Compound & Symmetry & System & Method & Result & experimental value \\
\hline
tetragonal Cs$_{2}$Ba$_{2}$BiSb & P$\bar{4}$m2, #115 & - & PBEsol & mean atomic volume 51 Å^3/atom & - \\
ZnTe & F-43m & -0.8% uniaxial strain along [111] & PBEsol & calculated E$_{gap}$ 1.2 eV & unstrained ZnTe (F-43m): band gap = 2.26 eV \\